We ran PET-OMat-S (machine-learned potential) on Hf₃Ta₂Si (space group P6₃/mmc, hexagonal) (remark: without LO-TO splitting) and found that its highest optical phonon frequency at Γ is 450 1/cm.
When ZnSnAs2 (space group P-4m2) (on the lattice of ZnSnP2) is calculated with optB88-vdW (remark: without LO-TO splitting), the highest optical phonon frequency at Γ is 279 1/cm.
We ran DFT (PBEsol) on ordered In₀.₅Ga₀.₅AlO₃ (space group R3, rhombohedral) (remark: without LO-TO splitting) and found that its highest optical phonon frequency at Γ is 678 1/cm.
When CuInF4 (space group C2/m) (-1.6% biaxial strain in the (001) plane) is calculated with PET-OMat-S+D3(BJ) (machine-learned potential) (remark: without LO-TO splitting), the highest optical phonon frequency at Γ is 439 1/cm.
When Ni7Ge2Si2 (space group P3m1) is calculated with SevenNet-l3i5 (machine-learned potential) (remark: without LO-TO splitting), the highest optical phonon frequency at Γ is 381 1/cm.
We ran DFT (PBEsol) on cubic sodium selenoantimonate (space group I-43m, cubic) ((001) biaxial strain, ε = +2%) (remark: without LO-TO splitting) and found that its highest optical phonon frequency at Γ is 245 1/cm.
When HfTi₂C₃ (space group I4/mmm, tetragonal) is calculated with DFT (PBEsol) (remark: without LO-TO splitting), the highest optical phonon frequency at Γ is 677 1/cm.
When ordered InTe₀.₅Se₀.₅ (space group R3m, rhombohedral) is calculated with PBE+D3(BJ) (remark: without LO-TO splitting), the highest optical phonon frequency at Γ is 208 1/cm.
We ran SevenNet-0 (machine-learned potential) on TiPbSr₂O₆ (space group P4mm, tetragonal) (remark: doubtful: it relaxed to a cell whose proportions differ from the given one's by over 8%; without LO-TO splitting) and found that its highest optical phonon frequency at Γ is 822 1/cm.
We ran PET-OMAD-S (machine-learned potential) on ordered Cd₀.₅Zn₀.₅S (space group P-4m2, tetragonal) (remark: without LO-TO splitting) and found that its highest optical phonon frequency at Γ is 304 1/cm.
We ran PET-OMat-S (machine-learned potential) on Ga5AlSb6 (space group Pm) (remark: without LO-TO splitting) and found that its highest optical phonon frequency at Γ is 310 1/cm.
When nickel monosilicide (space group Pmmn, orthorhombic) (at 12 GPa) is calculated with DFT (PBEsol) (remark: without LO-TO splitting), the highest optical phonon frequency at Γ is 461 1/cm. Measurements on NiSi (Pnma) find a highest zone-centre phonon of 398 cm⁻¹ (film, Raman scattering at room temperature).
When GaIn₂As₂Sb (space group P-3m1, trigonal) ((0001) biaxial strain, ε = -2.4%) is calculated with MACE-MPA-0 (machine-learned potential) (remark: without LO-TO splitting), the highest optical phonon frequency at Γ is 133 1/cm.
When ordered Sn₀.₅Ge₀.₅ (space group P6₃mc, hexagonal) (+2.4% equibiaxial strain in (11-20), other strain components zero) is calculated with DFT (PBE) (remark: without LO-TO splitting), the highest optical phonon frequency at Γ is 211 1/cm.
When NbTaSe₅ (space group Cm, monoclinic) is calculated with MACE-MPA-0 (machine-learned potential) (remark: without LO-TO splitting), the highest optical phonon frequency at Γ is 258 1/cm.
When lanthanum tantalate (space group Pmn2₁, orthorhombic) (constrained to the LuTaO₄ lattice) is calculated with DFT (PBEsol) (remark: without LO-TO splitting), the highest optical phonon frequency at Γ is 895 1/cm. In experiments on unstrained LaTaO4 (P21/c), the highest zone-centre phonon is 832 cm⁻¹ (polycrystal, 97.5% dense, infrared reflectivity fit).
When FeLaSi (space group P4/nmm, tetragonal) (uniaxial [001] strain of -4.5%) is calculated with vdW-DF-cx (remark: without LO-TO splitting), the highest optical phonon frequency at Γ is 380 1/cm.
When ZnPdMg₂ (space group P4/mmm, tetragonal) (-3% uniaxial deformation along [110], cell otherwise fixed) is calculated with DFT (PBEsol) (remark: without LO-TO splitting), the highest optical phonon frequency at Γ is 305 1/cm.
We ran DFT (PBE) on ordered LiTa₀.₅Nb₀.₅S₃ (space group R3, rhombohedral) (remark: without LO-TO splitting) and found that its highest optical phonon frequency at Γ is 442 1/cm.
When MoSeTe (space group P63mc) (+0.5% biaxial strain in the (0001) plane) is calculated with PBE+D3(BJ) (remark: without LO-TO splitting), the highest optical phonon frequency at Γ is 320 1/cm.
We ran DFT (PBEsol) on ordered CdSe₀.₅S₀.₅ (space group P-4m2, tetragonal) (uniaxial [100] strain of -1%) (remark: without LO-TO splitting) and found that its highest optical phonon frequency at Γ is 252 1/cm.
We ran DFT (PBE) on SnAl₆ZnN₈ (space group Pm, monoclinic) (remark: without LO-TO splitting) and found that its highest optical phonon frequency at Γ is 740 1/cm.
We ran DFT (PBEsol) on Mo₃Ag (space group P4/mmm, tetragonal) (remark: without LO-TO splitting) and found that its highest optical phonon frequency at Γ is 258 1/cm.
When trigonal tellurium (shear strain of +4.5% between the [1-100] and [0001] directions) is calculated with PBE+D3(BJ) (remark: without LO-TO splitting), the highest optical phonon frequency at Γ is 133 1/cm. In the lab, unstrained Te (trigonal, P3121) shows a highest zone-centre phonon of 140 cm⁻¹ (300 K, Raman scattering).